crystal & space group & system & measured & method & remark & result \\
\hline
rock-salt LaAs & Fm-3m & -1.5% biaxial strain in the (110) plane, other dimensions held & - & PBE+D4 & doubtful & density of states within about 0.2 eV of the Fermi level 0.121 states/eV per atom \\
Fe$_2$PSi & Pmc2$_1$ & antiferromagnetic order between adjacent (001) planes & - & GGA-PBE & - & density of states within about 0.2 eV of the Fermi level 0.766 states/eV per atom; largest spin moment on one atom 0.818 μB; energy relative to the ferromagnetic start 8.08 meV per Fe atom \\
Al$_6$Cu$_2$Ir & P2/m & under 4 GPa & - & r²SCAN & - & density of states within about 0.2 eV of the Fermi level 0.301 states/eV per atom \\
In2GaSeS3 & P3m1 & - & - & PBE+D3(BJ) & - & density of states within about 0.2 eV of the Fermi level 0.427 states/eV per atom \\
Si2C3 & R3m & - & - & rev-vdW-DF2 & doubtful & density of states within about 0.2 eV of the Fermi level 0.147 states/eV per atom \\
L11 CuPt & R$\bar{3}$m & - & - & GGA-PBE & - & density of states within about 0.2 eV of the Fermi level 0.433 states/eV per atom; mean Fermi velocity 7.279 10⁵ m/s \\
RuCoNiSi6 & I4mm & at 3 GPa & - & GGA-PBEsol & - & density of states within about 0.2 eV of the Fermi level 0.355 states/eV per atom \\
hcp nickel & P6$_3$/mmc & - & Ni (Fm-3m): ordered moment 0.62 μB (for Ni, neutron scattering) & RPBE & - & density of states within about 0.2 eV of the Fermi level 2.115 states/eV per atom; spin polarisation near the Fermi level -83.68 %; largest spin moment on one atom 0.642 μB \\
IrPt$_3$Si$_4$ & Pm & - & - & revPBE+SOC & - & density of states within about 0.2 eV of the Fermi level 0.254 states/eV per atom \\
In2Al5 & I4/mmm & - & - & GGA-PBE & - & density of states within about 0.2 eV of the Fermi level 0.398 states/eV per atom \\
L10 AuCu & - & - & - & GGA-PBEsol & - & density of states within about 0.2 eV of the Fermi level 0.297 states/eV per atom; Drude plasma energy (mean over directions) 8.194 eV; Drude plasma energy (in the basal plane) 8.093 eV; Drude plasma energy (along c) 8.392 eV; resistivity times mean free path, ρλ (mean over directions) 8.225 10⁻¹⁶ Ω m²; resistivity times mean free path, ρλ (in the basal plane) 8.044 10⁻¹⁶ Ω m² \\
ordered Zr$_{0.4}$Ti$_{0.6}$N & R$\bar{3}$m & strained +1.5% in shear between [0001] and [1$\bar{1}$00] & - & LDA & - & density of states within about 0.2 eV of the Fermi level 0.378 states/eV per atom; energy relative to the unstrained cell 1.602 meV/atom; shear stress 3.376 GPa \\
Pt$_5$Y & P6/mmm & - & - & WC & doubtful & density of states within about 0.2 eV of the Fermi level 0.630 states/eV per atom \\
PtPdGeSi & P21/m & -0.5% biaxial strain in the (100) plane & - & GGA-PBEsol & - & density of states within about 0.2 eV of the Fermi level 0.257 states/eV per atom; energy relative to the unstrained cell 0.570 meV/atom; mean in-plane stress, positive in tension -1.142 GPa \\
AsBrHg$_2$ & P3m1 & - & - & GGA-PBE & - & density of states within about 0.2 eV of the Fermi level 0.305 states/eV per atom; mean Fermi velocity 6.251 10⁵ m/s \\
AsSiTa & P4/nmm & +0.5% (001) biaxial strain & - & LDA & - & density of states within about 0.2 eV of the Fermi level 0.262 states/eV per atom \\
NbSnTe$_4$ & P3m1 & - & - & r2SCAN+rVV10 & - & density of states within about 0.2 eV of the Fermi level 0.746 states/eV per atom \\
CuMn$_2$O$_3$ & I4/mmm & - & - & GGA-PBE & - & density of states within about 0.2 eV of the Fermi level 0.438 states/eV per atom; spin polarisation near the Fermi level 60.45 %; largest spin moment on one atom 4.167 μB \\
CPbSiSn & Pmm2 & fixed GeSiCSn cell & - & GGA-PBEsol & - & density of states within about 0.2 eV of the Fermi level 0.255 states/eV per atom; mean Fermi velocity 8.641 10⁵ m/s \\
NbN & Fm-3m & - & - & RPBE & - & density of states within about 0.2 eV of the Fermi level 0.476 states/eV per atom; mean Fermi velocity 8.558 10⁵ m/s \\
NbWCN & P3m1 & - & - & r²SCAN & - & density of states within about 0.2 eV of the Fermi level 0.109 states/eV per atom \\
C$_2$In$_2$KTl & P$\bar{6}$m2 & - & - & r²SCAN & - & density of states within about 0.2 eV of the Fermi level 0.191 states/eV per atom \\
NbO$_6$Sr$_2$Ti & P4/mmm & under uniaxial strain of +1.6% in the [100] direction & - & GGA-PBE & - & density of states within about 0.2 eV of the Fermi level 0.208 states/eV per atom; energy relative to the unstrained cell 2.671 meV/atom; uniaxial stress, positive in tension 4.315 GPa \\
ScCoGa5 & P4/mmm & - & - & GGA-PBE & - & density of states within about 0.2 eV of the Fermi level 0.306 states/eV per atom \\